compound	symmetry	system	theory	remark	calculated Eg [eV]	lab value
InAlSb2	R3m	+1.6% uniaxial strain along [11-20], other dimensions held	HSE06	-	0.9	-
Y2ZrNiCu2Al3	Amm2	-	HSE12s	-	0.0	-
nickel cyanamide (NiCN2)	R-3m	-	r2SCAN+rVV10	-	1.5	-
V2Rh	Fd-3m	-	r2SCAN	-	0.0	-
Nb2Mn	I4/mcm	-	HISS	-	0.0	-
NaLiCa2AsP	Pmm2	(1+1) SL	LDA (VWN)	-	1.6	-
Ta-Nb-Ni compound TaNbNi	Cmmm	-	rVV10	-	0.0	-
ilmenite-type magnesium metagermanate	-	ε_biax = +3% in the (10-10) plane, all other strains zero	ωB97X	-	10.5	unstrained MgGeO3 (Pbca): optical gap = 5.68 eV (polycrystal, 295 K, diffuse reflectance)
HfSnS2Te2	P3m1	-	r2SCAN+rVV10	-	0.0	-
Cu2ZnSnSe2S2	Cmm2	-	LAK	doubtful: the gap is so narrow that the bands may be crossed or inverted	0.1	-
lithium cadmium gallium sulfide LiCd2GaS4	I-42m	ε_biax = +3% in the (001) plane, all other strains zero	HSE03	-	2.7	-
Zr2TiHfN4	P3m1	-	HISS	-	0.0	-
rubidium magnesium rhodium hydride RbMgRhH6	F-43m	-	mBEEF	-	3.8	-
Al3B2As5	R3m	at the lattice parameters of Ga3B2As5	HSE06	-	1.3	-
zinc metagermanate (ZnGeO3)	Amm2	+1% uniaxial strain parallel to [010]	GLLB-SC	-	3.4	-
SnSi3S4Te4	P1	-	HSE06+D3(BJ)	-	1.8	-
Nb-Mo compound Nb3Mo5	P4mm	-	AM05	-	0.0	-
YZrNb2Ge2	P4mm	-	SCAN	-	0.0	-
CaB2GeO6	R-3	-	HSE06	-	6.7	-
aluminum tungsten oxide Al6WO12	R-3	under 4 GPa pressure	DSH	-	5.8	-
InGa3Te2Se2	R3m	+0.5% (0001) biaxial strain	r2SCAN+D3(BJ)	-	0.5	-
H4SnNCl3	R3	under 4.5 GPa pressure	rVV10	-	1.0	-
palladium telluride Pd3Te2	R32	-	optB88-vdW	-	0.0	-
rhombohedral lithium metaniobate	R3c	+2.4% uniaxial strain parallel to [0001]	r2SCAN+D3(BJ)-ATM+SOC	-	4.0	unstrained LiNbO3 (R3c): optical gap = 3.78 eV (single crystal, indirect, non-reduced crystal, optical absorption)
NbMoSe3Te	P3m1	ε_biax = -3% in the (0001) plane, all other strains zero	HISS+SOC	-	0.0	-
Al6P3AsSb2	P3m1	+1% uniaxial strain parallel to [0001]	LC-ωPBE	-	5.2	-
ordered PbGe0.5Si4.5	P3m1	-	HSE12	-	0.0	-
molybdenum titanium carbide MoTi4C5	I4/m	-	LDA	-	0.0	-
RuPt	P-6m2	-	r2SCAN	-	0.0	-
Ta-Rh-Ni compound TaRhNi4	F-43m	-0.75% (001) biaxial strain	HSE06	-	0.0	-
barium scandium oxide Ba2ScO4	I4/mmm	-	r2SCAN+SOC	-	0.0	-
molybdenum dinitride (MoN2)	P63/mmc	-	HSE06	-	1.6	-